SrCu₂O₂ (I4₁/amd), Cu-site B, doped with 5% boron by PBEsol => theoretical widest gap in the density of states around E_F 1.315 eV, theoretical E_LUMO − E_HOMO 1.315 eV [experiment: SrCu2O2 (I41/amd): optical gap = 3.34 eV (at an unstated temperature, by spectroscopic ellipsometry, on a polycrystal)]
ReSTe (I-4m2), Ce at the Re position (Ce_{Re}), 1 of 8 replaced by HSE06 => theoretical widest gap in the density of states around E_F 0.238 eV, theoretical E_LUMO − E_HOMO 0.000 eV
Ge₅Si₇ (P2), neutral interstitial Ge (Geᵢ), calculated in a cell of 48 atoms by HSE06 => theoretical widest gap in the density of states around E_F 0.687 eV, theoretical E_LUMO − E_HOMO 0.000 eV
ordered Sc₀.₅Ga₀.₁₂₅Al₀.₃₇₅N (Cm), C at the N position (C_{N}) (site 6 of 8), 1 of 24 replaced by LDA (remark: doubtful) => theoretical widest gap in the density of states around E_F 1.618 eV
ordered Ga₀.₄Al₀.₆P₀.₈Sb₀.₂ (Imm2) by r2SCAN => theoretical widest gap in the density of states around E_F 1.047 eV, theoretical E_LUMO − E_HOMO 1.047 eV
KLaTi₂O₆ (Imm2) by HSE06 => theoretical widest gap in the density of states around E_F 3.445 eV, theoretical E_LUMO − E_HOMO 3.445 eV
Sb₂SeTe₂ (P-1), Cl at the Se position (Cl_{Se}) (6-fold site), 1 of 6 replaced by LDA => theoretical widest gap in the density of states around E_F 0.241 eV, theoretical E_LUMO − E_HOMO 0.000 eV [experiment: undoped Sb2SeTe2 (alloy, R-3m): band gap = 0.24 eV (300 K, infrared transmission)]
InGaAl₄Sb₆ (Pm), neutral Al on the In site (Al_{In}), calculated in a cell of 48 atoms by HSE06 => theoretical widest gap in the density of states around E_F 1.404 eV, theoretical E_LUMO − E_HOMO 1.404 eV
pyrite-type GeN₂ by EV93 => theoretical widest gap in the density of states around E_F 2.905 eV, theoretical E_LUMO − E_HOMO 2.905 eV
ZnGa₂SnN₄ (I-4) by DD-PBE0 => theoretical widest gap in the density of states around E_F 1.919 eV, theoretical E_LUMO − E_HOMO 1.919 eV
ordered AlP₀.₄Sb₀.₆ (Imm2), neutral Sb on the Al site (Sb_{Al}) (next to 4 Sb), calculated in a cell of 30 atoms by r2SCAN+rVV10 => theoretical widest gap in the density of states around E_F 0.296 eV, theoretical E_LUMO − E_HOMO 0.038 eV
GaAl₅P₅As (P3m1), neutral P on the As site (P_{As}), calculated in a cell of 48 atoms by DSH => theoretical widest gap in the density of states around E_F 2.237 eV, theoretical E_LUMO − E_HOMO 2.237 eV
ordered W₀.₅Mo₀.₅S₀.₅Se₁.₅ (P-6m2) by DD-r2SCANH => theoretical widest gap in the density of states around E_F 1.021 eV, theoretical E_LUMO − E_HOMO 1.021 eV
Sr₄Zn₃SF₁₃ (P1), well-separated dopants by M08-HX => theoretical widest gap in the density of states around E_F 7.216 eV, theoretical E_LUMO − E_HOMO 7.216 eV
W₂CrTeO₁₂ (P1), neutral interstitial O (Oᵢ), calculated in a cell of 32 atoms by GW (G₀W₀@r2SCAN) => theoretical widest gap in the density of states around E_F 1.859 eV, theoretical E_LUMO − E_HOMO 1.859 eV
Li₃VOF₅ (P1), Sc at the vanadium position (Sc_{V}), 1 of 4 replaced by HSE06 (remark: doubtful: the cell isn't fully relaxed) => theoretical widest gap in the density of states around E_F 1.884 eV, theoretical E_LUMO − E_HOMO 1.884 eV, net μ_spin per cell 2 μB, largest on-site spin moment 0.799 μB